Computed values

orthorhombic YSc2N3 (Cmcm, no. 63) by r²SCAN+D3(BJ) -> theoretical smallest direct gap 0.894 eV
triclinic BiSb2GaTe6 (P1, no. 1) by DFT (LDA) -> theoretical smallest direct gap 0.516 eV
ScInN2 (Pmc21), (010) surface, 6.1 Å film by HISS -> theoretical smallest direct gap 3.253 eV
rhombohedral Ga5P2Sb3 (R3m, no. 160), (11-20) face, 6.2 Å slab by DFT-PBEsol (remark: doubtful: the gap is so narrow that the bands may be crossed or inverted) -> theoretical smallest direct gap 0.276 eV; vs lab value: GaP0.40Sb0.60 (alloy, zinc blende, F-43m): band gap 1.04 eV (film, 300 K, spectroscopic ellipsometry)